Formula  Space group  Case  Functional  Result  expt.
monoclinic In₈TeSeS₆  Cm  -  DFT-PBE  length of lattice vector a 10.05 Å; lattice parameter b 8.167 Å; c-axis length 11.86 Å; lattice angle β of the conventional cell 113.9 degrees  -
Hf3CN2  P2/m  -  DFT-r2SCAN  length of lattice vector a 5.579 Å; lattice parameter b 3.220 Å; c-axis length 7.885 Å; lattice angle β of the conventional cell 90.02 degrees  -
WSSe  -  Cl substituting for S in a sheet, 1 in 12  DFT-PBE  length of lattice vector a 3.261 Å; thickness between the outermost atoms 3.325 Å; ⟨d⟩ from the doped site to its 3 NNs 2.524 Å; relative change in area per atom 0.535 %  -
monoclinic Li₃Cl₂Br  C2/m  -  DFT-r2SCAN  length of lattice vector a 6.397 Å; lattice parameter b 11.06 Å; c-axis length 3.686 Å  -
tetragonal BaTi₂As₂O  P4/mmm  lanthanum on the barium site (La_Ba), on 1 of 4 sublattice sites  DFT-PBE  length of lattice vector a 4.044 Å; c-axis length 7.220 Å; ⟨d⟩ from the doped site to its 22 NNs 3.808 Å; relative change in mean atomic volume -3.011 %  -
orthorhombic Ge₂N₂O  Cmc2₁  -  DFT-PBEsol  length of lattice vector a 9.345 Å; lattice parameter b 5.785 Å; c-axis length 5.129 Å; D_calc 4.534 g/cm³; nearest-neighbor distance averaged over all atoms 1.791 Å; shortest interatomic contact 1.768 Å  a = 9.312, b = 5.755, c = 5.105 Å (time-of-flight neutron diffraction, on the paper's own axes)
rutile zinc fluoride  P4₂/mnm  aluminum on the zinc site (Al_Zn), on 1 of 16 sublattice sites  DFT-r2SCAN  length of lattice vector a 4.709 Å; c-axis length 3.129 Å; ⟨d⟩ from the doped site to its 6 NNs 1.831 Å; relative change in mean atomic volume 0.250 %  -
trigonal GaAlNP  P3m1  -  DFT-PBEsol  length of lattice vector a 3.499 Å; c-axis length 5.815 Å; D_calc 3.817 g/cm³; nearest-neighbor distance averaged over all atoms 2.034 Å; shortest interatomic contact 1.888 Å  -
stannite Cu2ZnGeSe4  I-42m  Mn substituting for Cu, 1 in 8  DFT-PBE  length of lattice vector a 5.698 Å; c-axis length 11.36 Å; ⟨d⟩ from the doped site to its 4 NNs 2.503 Å; relative change in mean atomic volume 1.670 %  -
orthorhombic InAlPAs  Pmm2  -  DFT-r2SCAN  length of lattice vector a 4.070 Å; lattice parameter b 4.097 Å; c-axis length 5.794 Å  -
hexagonal Ti₆GaBSb  P6̄  -  DFT-PBE  length of lattice vector a 7.003 Å; c-axis length 3.412 Å  -
trigonal YScGaN₃  P3m1  -  DFT-PBE  length of lattice vector a 3.268 Å; c-axis length 7.777 Å  -
BaSrRuO4  I4mm  -  DFT-PBEsol  length of lattice vector a 3.887 Å; c-axis length 13.06 Å; D_calc 6.565 g/cm³; nearest-neighbor distance averaged over all atoms 2.153 Å; shortest interatomic contact 1.945 Å  -
Sb₄Se₃Te₃  -  arsenic on the selenium site (As_Se) (6-fold site) in a sheet, on 1 of 6 sublattice sites  DFT-r2SCAN  length of lattice vector a 4.219 Å; lattice parameter b 7.112 Å; thickness between the outermost atoms 7.610 Å; ⟨d⟩ from the doped site to its 6 NNs 3.039 Å; relative change in area per atom 0.608 %  -
ScInO3  R3c  Sn substituting for In, 1 in 8  DFT-PBEsol  length of lattice vector a 5.425 Å; c-axis length 14.44 Å; ⟨d⟩ from the doped site to its 6 NNs 2.155 Å; relative change in mean atomic volume 0.578 %  -
tetragonal Sr₂ZrTiO₆  I4/m  lanthanum on the strontium site (La_Sr), on 1 of 6 sublattice sites  DFT-r2SCAN  length of lattice vector a 5.653 Å; c-axis length 8.132 Å; ⟨d⟩ from the doped site to its 12 NNs 2.815 Å; relative change in mean atomic volume 0.316 %  -